hexagonal NiFe2Co (P-6m2, hexagonal) by MEAM (force field) -> volume 11.4 Å³ per atom
tetragonal Ga2AlAs2Bi (I-4m2, tetragonal) by DFT-PBE -> volume 26.6 Å³ per atom
WP2 (C2/m), -1% biaxial strain in the (100) plane by DFT-PBEsol -> volume 14.2 Å³ per atom [measured: unstrained WP2 (C2/m): volume 14.60 Å³/atom (diffraction)]
monoclinic SnGe2O6 (C2, monoclinic), C2 atomic arrangement with 33% mixed pairs by DFT-PBE -> volume 15.5 Å³ per atom
W3Hf5Si6Ge2 (Pmm2) by DFT-PBEsol -> volume 16.5 Å³ per atom
orthorhombic tungsten(VI) oxide (Pbcm, orthorhombic) by DFT-PBEsol -> volume 13.9 Å³ per atom [measured: WO3 (P21/c): volume 13.24 Å³/atom (diffraction)]
monoclinic CaBaHfZrO6 (Pm, monoclinic) by DFT-r2SCAN -> volume 14.1 Å³ per atom
hexagonal tungsten sulfoselenide (P-6m2, hexagonal) by rev-vdW-DF2 -> volume 19.5 Å³ per atom
trigonal GaBNSb (P3m1, trigonal) by DFT-r2SCAN -> volume 15.2 Å³ per atom
trigonal HfTiNbN3 (P3m1, trigonal), -0.8% (0001) biaxial strain by PET-MAD-S 1.6 (machine-learned potential) -> volume 10.6 Å³ per atom
NiAuPd2In2 (P3m1) by WC -> volume 16.2 Å³ per atom
tetragonal CaSn2ZnSe4 (P4mm, tetragonal), at p = 4 GPa by rev-vdW-DF2 -> volume 23.5 Å³ per atom
tetragonal Mg2SSe (P-4m2, tetragonal), +1% (001) biaxial strain by r2SCAN+rVV10 -> volume 24.2 Å³ per atom
SnCSiO6 (P2) by DFT-PBE -> volume 13.4 Å³ per atom
orthorhombic TmMnB3C (Pbam, orthorhombic) by DFT-PBE -> volume 9.0 Å³ per atom
hexagonal MnNiP (P-62m, hexagonal), -1.6% (11-20) biaxial strain by PET-OMat-S (machine-learned potential) -> volume 11.1 Å³ per atom
cubic magnesia (Fm-3m, cubic), -2.4% (001) biaxial strain by PET-MAD-S 1.6 (machine-learned potential) -> volume 9.0 Å³ per atom [measured: unstrained MgO (Fm-3m): volume 9.28 Å³/atom (77 K, diffraction)]
LiCuVO4 (Imma) by DFT-PBEsol -> volume 10.1 Å³ per atom [measured: volume 10.26 Å³/atom (diffraction)]
geikielite (magnesium metatitanate) (R-3, rhombohedral), -2% strain applied along the [11-20] axis by PET-OMat-S (machine-learned potential) -> volume 10.5 Å³ per atom [measured: unstrained MgTiO3 (R-3): volume 10.26 Å³/atom (diffraction)]
Ag2LiScCl6 (Fm-3m), at 4.5 GPa by DFT-PBE -> volume 21.3 Å³ per atom
rhombohedral Hg4ZnS5 (R3m, rhombohedral) by r2SCAN+rVV10 -> volume 24.4 Å³ per atom
cubic AsTe (Fm-3m, cubic) by DFT-PBEsol -> volume 25.0 Å³ per atom
zinc-blende cadmium telluride (F-43m, cubic), +1.2% strain applied along the [111] axis by bond-order (force field) -> volume 34.3 Å³ per atom [measured: unstrained CdTe (F-43m): volume 34.01 Å³/atom (diffraction)]
monoclinic MgCdZn2O4 (Pm, monoclinic) by DFT-PBEsol -> volume 13.5 Å³ per atom
orthorhombic HfZr3Si4 (Pmmm, orthorhombic) by DFT-r2SCAN -> volume 18.1 Å³ per atom
tetragonal V4Zn5 (I4/mmm, tetragonal) by DFT-PBEsol -> volume 13.3 Å³ per atom [measured: volume 14.22 Å³/atom (diffraction)]
trigonal zirconium titanate (P-3m1, trigonal) by DFT-PBEsol -> volume 27.1 Å³ per atom
rhombohedral tin(II) sulfide (R3m, rhombohedral) by rev-vdW-DF2 -> volume 24.6 Å³ per atom [measured: SnS (Pnma): volume 24.54 Å³/atom (diffraction)]
orthorhombic hafnium germanate (Cmmm, orthorhombic) by DFT (LDA) -> volume 10.8 Å³ per atom [measured: HfGeO4 (I41/a): volume 10.34 Å³/atom (diffraction)]
orthorhombic Ag3Sn, +3% (010) biaxial strain by DFT-PBE -> volume 20.0 Å³ per atom [measured: unstrained Ag3Sn (Pmmn): volume 18.49 Å³/atom (diffraction)]
orthorhombic Mg3Zn4S3Se4 (Imm2, orthorhombic) by vdW-DF-cx -> volume 23.4 Å³ per atom
Zr4TiN5 (R-3m) by DFT-r2SCAN -> volume 11.6 Å³ per atom